First-principles data

| Crystal | Symmetry | System | measured | Theory | Remark | Result |
|---|---|---|---|---|---|---|
| triclinic C26H10F2N4S2 | P-1 | at 2 GPa | - | DFT (LDA) | doubtful | mh* (harmonic average over directions) 1.748 m_e |
| rhombohedral Na2Li2CaBi2 | R-3m | - | - | DFT (r2SCAN) | - | mh* (harmonic average over directions) 0.197 m_e; GH 19.75 GPa; Hill Young's modulus EH 47.55 GPa; c11 60.27 GPa; c12 11.12 GPa |
| monoclinic Ba2HfSe4 | P21/m | +2.25% shear strain between [100] and [010] | - | hybrid DFT (HSE06) | doubtful | mh* (harmonic average over directions) 1.385 m_e |
| Cs3TaO4 | Imm2 | - | - | LAK | doubtful | mh* (harmonic average over directions) 4.460 m_e |
| triclinic C15H15N3O2 | P-1 | at 3 GPa | - | vdW-DF-C09 | - | mh* (harmonic average over directions) 2.230 m_e |
| r-boron nitride | R3m | +1.5% shear strain between [1-100] and [11-20] | - | hybrid DFT (HSE06) | doubtful | mh* (harmonic average over directions) 0.882 m_e |
| trigonal GeSb4S7 | P-3m1 | +0.75% biaxial strain in the (0001) plane | - | hybrid DFT (HSE06) | doubtful | mh* (harmonic average over directions) 0.517 m_e |
| Na3VTe4 | P-43m | - | - | TASK | - | mh* (harmonic average over directions) 3.079 m_e |
| wurtzite gallium phosphide | - | - | GaP (zincblende, F-43m): hole mass 0.5 m_e (300 K) | DFT-PBEsol | - | mh* (harmonic average over directions) 0.257 m_e |
| chalcopyrite CuBSe2 | I-42d | at 6 GPa | - | SCAN | - | mh* (harmonic average over directions) 0.393 m_e |
| rhombohedral LaHI2 | R3m | - | - | LDA+U | - | mh* (harmonic average over directions) 3.161 m_e |
| trigonal PbCd2S3 | P3m1 | - | - | DFT-PBEsol | doubtful | mh* (harmonic average over directions) 1.338 m_e |
| trigonal La2Y3LuO9 | P3m1 | - | - | DFT (r2SCAN) | doubtful | mh* (harmonic average over directions) 6.658 m_e |
| tetragonal antimony oxybromide | P4/nmm | +3% biaxial strain in the (001) plane | - | rev-vdW-DF2 | - | mh* (harmonic average over directions) 0.853 m_e; energy difference ΔE with respect to the unstrained lattice 16.07 meV atom⁻¹; direction-averaged in-plane stress σip (positive for tension) 4.187 GPa |
| cubic perovskite cesium lead bromide | - | +1% uniaxial strain along [110], other dimensions held | unstrained CsPbBr3 (Pnma): hole mass 0.26 m_e (angle-resolved photoelectron spectroscopy) | DFT (LDA) | - | mh* (harmonic average over directions) 0.111 m_e; energy difference ΔE with respect to the unstrained lattice 0.426 meV atom⁻¹; uniaxial stress σ (positive in tension) 0.381 GPa |
| tetragonal lithium metaarsenite | P4/nmm | - | - | DFT (LDA) | doubtful | mh* (harmonic average over directions) 0.313 m_e |
| trigonal Cd3Mg3S2Se4 | P3m1 | -1% uniaxial strain along [11-20] | - | DFT (r2SCAN) | - | mh* (harmonic average over directions) 0.532 m_e; energy difference ΔE with respect to the unstrained lattice 0.435 meV atom⁻¹; uniaxial stress σ (positive in tension) -0.481 GPa |
| trigonal In4Al2P5As | P3m1 | -1.6% biaxial strain in the (0001) plane | - | DFT (r2SCAN) | - | mh* (harmonic average over directions) 0.276 m_e; energy difference ΔE with respect to the unstrained lattice 6.241 meV atom⁻¹; direction-averaged in-plane stress σip (positive for tension) -2.606 GPa |
| Ta3NbO6 | P-1 | -2.4% uniaxial strain along [100] | - | DFT-PBEsol | - | mh* (harmonic average over directions) 2.741 m_e; energy difference ΔE with respect to the unstrained lattice 6.501 meV atom⁻¹; uniaxial stress σ (positive in tension) -6.254 GPa |
| tetragonal zinc orthotitanate | P4322 | - | - | DFT-PBEsol | doubtful | mh* (harmonic average over directions) 1.650 m_e |
| rhombohedral RbSbSeTe | R3m | - | - | DFT (r2SCAN) | doubtful | mh* (harmonic average over directions) 0.790 m_e |
| orthorhombic C3H5N3O8 | Cmc21 | at 8 GPa | - | r2SCAN+D3(BJ) | doubtful | mh* (harmonic average over directions) 3.866 m_e |
| tetragonal indium vanadate | I41/a | - | - | GLLB-SC | - | mh* (harmonic average over directions) 2.037 m_e |
| C2I4O2Pt2 | C2/c | +1.6% biaxial strain in the (010) plane, other dimensions held | - | r2SCAN+D3(BJ) | doubtful | mh* (harmonic average over directions) 1.953 m_e |
| orthorhombic scandium niobate | Cmmm | +1.6% uniaxial strain along [100] | - | DFT (r2SCAN) | - | mh* (harmonic average over directions) 2.175 m_e; energy difference ΔE with respect to the unstrained lattice 3.866 meV atom⁻¹; uniaxial stress σ (positive in tension) 6.841 GPa |
| triclinic C6H2B2Cl2O4 | P-1 | - | - | rVV10 | doubtful | mh* (harmonic average over directions) 1.899 m_e |
| trigonal ordered Al0.75Ga0.25SF | P3m1 | - | - | GAM | - | mh* (harmonic average over directions) 2.119 m_e |
| monoclinic C10H10F4N2Zn | P21/c | - | - | rVV10 | - | mh* (harmonic average over directions) 4.022 m_e |
| trigonal ZnPtF6 | P-31c | - | - | DFT-PBEsol | doubtful | mh* (harmonic average over directions) 5.374 m_e |
| tetragonal Cs2SiCl5Br | I4mm | - | - | DFT (LDA) | - | mh* (harmonic average over directions) 1.524 m_e |
| triclinic C7H3ClN2O2 | P-1 | at 3 GPa | - | r2SCAN+D3(BJ) | doubtful | mh* (harmonic average over directions) 2.829 m_e |
| tetragonal Ca4AsS2Cl | I4/mmm | - | - | DFT-PBEsol | - | mh* (harmonic average over directions) 0.478 m_e; GH 34.64 GPa; Hill Young's modulus EH 84.80 GPa; c11 124.1 GPa; c12 19.55 GPa |